First-principles data

Crystal; Space group; observed; Functional; Volume [Å³ per atom]
cubic Ta-Pt-Al compound TaPtAl; F-43m, #216; -; HSE; 18.2
Mg2CdS2Se; Cmc21; -; PET-MAD-S 1.6 (machine-learned potential); 24.6
monoclinic FeBiSbF8; Cm, #8; -; GGA-PBEsol; 14.4
PdSeO3; P21/m; volume = 15.14 Å³/atom (193 K, diffraction); rev-vdW-DF2; 15.1
trigonal AlSiCN; P3m1, #156; -; r²SCAN; 10.4
triclinic In4Al4AsP5Sb2; P1, #1; -; SevenNet-l3i5+D3(BJ) (machine-learned potential); 25.1
hexagonal Co3Ru3Ge2Si; P-62m, #189; -; r²SCAN; 12.9
tetragonal Ru-Cu-Al compound RuCuAl3; I4mm, #107; -; GGA-PBEsol; 13.6
monoclinic Pd-Ag compound Pd8Ag; C2/m, #12; -; r²SCAN; 15.2
orthorhombic Hf-Zr-Ti-Sn compound Hf2ZrTi3Sn3; Amm2, #38; -; MS-B86bl; 20.5
monoclinic Zr-Nb-Ir compound ZrNbIr10; C2/m, #12; -; MACE-MPA-0 (machine-learned potential); 15.1
monoclinic cadmium cyanamide; C2/m, #12; CdCN2 (R-3m): volume = 13.10 Å³/atom (diffraction); HSE; 13.4
Bi2SSeTe; Pm; -; r2SCAN+D3(BJ); 30.1
monoclinic Fr8Hg2As3P; Pm, #6; -; PET-MAD-S 1.6 (machine-learned potential); 47.4
tetragonal Ga-Sn compound Ga8Sn; I4/mmm, #139; -; LDA; 18.5
tetragonal yttrium indium selenide (Y4InSe3); I4/mmm, #139; -; PET-MAD-S 1.6 (machine-learned potential); 26.0
monoclinic TaNb3As4Se4; C2, #5; -; PET-OMat-S (machine-learned potential); 19.1
alpha-rubidium azide; -; -; HSE; 19.3
orthorhombic gold antimonide (Au3Sb2); Ibam, #72; -; GGA-PBEsol; 22.0
tetragonal Co-Ag-Cu compound CoAg2Cu2; I4/mmm, #139; -; EAM (force field); 14.2
monoclinic Hf3S5Se; Cm, #8; -; rev-vdW-DF2; 22.5
hexagonal Ta3Ru3GeSi2; P-62m, #189; -; GGA-PBEsol; 14.7
monoclinic Ni-Au compound NiAu5; C2/m, #12; -; PET-OMat-S (machine-learned potential); 16.8
monoclinic calcium tantalum oxide (CaTa3O8); Cm, #8; -; r²SCAN; 14.4
Ni5GeS2; I4/mmm; -; LDA; 12.7
tetragonal Ba-Sr-Mg compound BaSr2Mg; P4mm, #99; -; GGA-PBEsol; 45.7
CsMoO3; P21/m; -; BLYP; 26.3
monoclinic gadolinium copper sulfide (GdCuS2); P21/c, #14; volume = 18.79 Å³/atom (diffraction); GGA-PBEsol; 18.2
SrMg5Se6; C2/m; -; PET-OMAD-S+D3(BJ) (machine-learned potential); 20.9
tetragonal ytterbium silver silicide (YbAg2Si2); I4/mmm, #139; -; GGA-PBEsol; 18.0
orthorhombic vanadium indium boride (V5InB2); Immm, #71; -; vdW-DF2; 13.7
tetragonal La4PS3; I4/mmm, #139; -; vdW-DF3-opt1; 25.3